* Nd<sub>2</sub>O<sub>2</sub>S in P-3m1, no. 164: DFT-PBE volume 18.4 Å³ per atom [measured: volume = 18.31 Å³/atom (diffraction)]
* GaAl<sub>2</sub>PAs<sub>2</sub> in P3m1, no. 156, +1.5% biaxial strain parallel to (0001): rSCAN volume 22.6 Å³ per atom
* rutile SnO<sub>2</sub> in P4<sub>2</sub>/mnm, no. 136, at 8 gigapascals: DFT-PBE volume 12.4 Å³ per atom [measured: SnO2 (P42/mnm) at ambient pressure: volume = 11.92 Å³/atom (diffraction)]
* HFeO2 in P-1, at 6 GPa: DFT-PBEsol volume 8.2 Å³ per atom [measured: HFeO2 (Cmc21) at ambient pressure: volume = 9.31 Å³/atom (diffraction)]
* rubidium silver sulfide RbAgS in I4/mmm, no. 139: SevenNet-0+D3(BJ) (machine-learned potential) volume 35.2 Å³ per atom
* Ni<sub>3</sub>Cu<sub>3</sub>Sn<sub>2</sub> intermetallic in R3m, no. 160, at 10 gigapascals: DFT-PBEsol volume 12.4 Å³ per atom
* NiCu7 in Cmmm, at 4 GPa: DFT-PBE volume 11.6 Å³ per atom
* WMoN2 in Cc, -1% biaxial strain in the (001) plane: DFT-PBE volume 10.1 Å³ per atom
* PtRuNi2Si4 in Pm, +1.6% biaxial strain in the (001) plane: DFT (LDA) volume 13.0 Å³ per atom
* barium oxide BaO<sub>2</sub> in Fm-3m, no. 225: MACE-MPA-0 (machine-learned potential) volume 20.0 Å³ per atom [measured: BaO2 (I4/mmm): volume = 16.33 Å³/atom (diffraction)]
* lanthanum nickel lithium antimonide La<sub>2</sub>NiLiSb<sub>4</sub> in P-4m2, no. 115, +1% biaxial strain parallel to (100): DFT-PBE volume 25.5 Å³ per atom
* cesium lead oxide Cs<sub>2</sub>PbO<sub>3</sub> in Cmc2<sub>1</sub>, no. 36, at 2 gigapascals: PBEsol+D3 volume 20.7 Å³ per atom
* Fe<sub>2</sub>Ni intermetallic in I4/mmm, no. 139, at 1.5 gigapascals: WC volume 10.9 Å³ per atom
* cubic perovskite CsSnF<sub>3</sub>: PET-MAD-S 1.6+D3(BJ) (machine-learned potential) volume 20.9 Å³ per atom [measured: CsSnF3 (P21/c): volume = 22.72 Å³/atom (296 K, diffraction)]
* Sn<sub>3</sub>Ge<sub>3</sub>N<sub>8</sub> in P-6, no. 174: DFT (r2SCAN) volume 14.3 Å³ per atom
* InGaAl2O6 in R3, under 7.5 GPa pressure: DFT-PBEsol volume 9.5 Å³ per atom
* anatase-type ZrO<sub>2</sub> in I4<sub>1</sub>/amd, no. 141: DFT-PBEsol volume 14.2 Å³ per atom [measured: ZrO2 (P21/c): volume = 11.74 Å³/atom (diffraction)]
* Ge3Si5 in Cm, +3% biaxial strain in the (100) plane: GFN1-xTB (tight binding) volume 24.7 Å³ per atom
* zinc titanium oxide ZnTiO<sub>3</sub> in C2/m, no. 12: DFT-PBEsol volume 11.5 Å³ per atom
* D023 ZrAl3 in I4/mmm: EAM (force field) volume 18.5 Å³ per atom [measured: volume = 17.34 Å³/atom (diffraction)]
* strontium bismuth antimonide Sr<sub>4</sub>BiSb in Cmcm, no. 63: MACE-MPA-0 (machine-learned potential) volume 38.7 Å³ per atom
* CrB in Cmcm: SevenNet-l3i5 (machine-learned potential) volume 8.4 Å³ per atom [measured: volume = 8.50 Å³/atom (diffraction)]
* Al<sub>2</sub>AsSb in P3m1, no. 156, +1% biaxial strain parallel to (0001): PET-OMAD-S (machine-learned potential) volume 26.3 Å³ per atom
* hexagonal V<sub>2</sub>N, +1% [11-20] uniaxial strain: GFN1-xTB (tight binding) volume 10.4 Å³ per atom